Calculations on AlFe₃O₆ [R3] with PBE+U (remark: doubtful) yield an electron effective mass of 4.29 m_e.
When NbC (Fm-3m) is measured, the shear modulus is 188 GPa (B1, 300 K), the Young's modulus is 580 GPa, the C11 is 620 GPa (rock salt, single crystal) and the C12 is 200 GPa (rock salt, single crystal). Calculations on rock-salt NbC [Fm-3m] with DFT-PBEsol yield a density of states within about 0.2 eV of the Fermi level of 0.358 states/eV per atom, a mean Fermi velocity of 8.244 10⁵ m/s, a shear modulus (Hill average) of 215.0 GPa, a Young's modulus (Hill average) of 527.6 GPa, an elastic constant C11 of 714.9 GPa and an elastic constant C12 of 125.6 GPa.
Calculations on SnGe₂SiO₈ [Cmmm] (-1% [100] uniaxial strain) with DFT-PBEsol yield a volume of 10 Å³/atom.
As measured, unstrained Na2SrGeS4 (R3c) has a volume of 23.15 Å³/atom (296 K, diffraction). With DFT-PBEsol, we obtain for Na₂SrGeS₄ [I4̄2m] (+3% [001] uniaxial strain) a volume of 24 Å³/atom.
With PET-OMAD-S (machine-learned potential), we obtain for hexagonal CdSe ((0001) biaxial strain, ε = +1.2%) an energy relative to the unstrained cell of 2.059 meV/atom and a mean in-plane stress, positive in tension of 0.962 GPa.
With PET-OMat-S (machine-learned potential), we obtain for La₂RuFeSi₂ [P4̄m2] (remark: without LO-TO splitting) a highest zone-center phonon of 389 cm-1.
Calculations on LiAgAuSn [F-43m] with optB88-vdW (remark: doubtful: it includes the strain energy of another functional's geometry) yield a formation energy of -0.2 eV/atom.
With GLLB-SC, we obtain for SnSi₄ [Cm] ((010) biaxial strain, ε = +1%) an electron effective mass of 0.26 m_e.
With DFT-PBEsol, we obtain for CuAu-ordered GaInP2 [P-4m2] (remark: doubtful) a mean electronic relative permittivity of 11.32.
Calculations on a sheet of In3Se2S with DFT-PBEsol yield an ionization potential of 6.1 eV.
Calculations on behierite (BTaO₄) with r2SCAN+D3(BJ) yield a formation energy of -3.0 eV/atom.
As measured, GaN (P63mc) has a highest zone-centre phonon of 692 cm⁻¹ (300 K, inelastic x-ray scattering). With DFT-PBEsol, we obtain for wurtzite GaN (remark: without LO-TO splitting) a highest zone-center phonon of 677 cm-1.